| formula | symmetry | theory | formation energy [eV per atom] | expt. |
|---|---|---|---|---|
| L12 Pt3Al | - | r2SCAN meta-GGA | -0.73 | Pt3Al (P4/mbm): formation enthalpy -280 kJ/mol (quoted from the de Boer 1988 and Pretorius 1991 compilations) |
| WPtCu | P4/nmm, no. 129 | DFT (PBEsol) | -0.16 | - |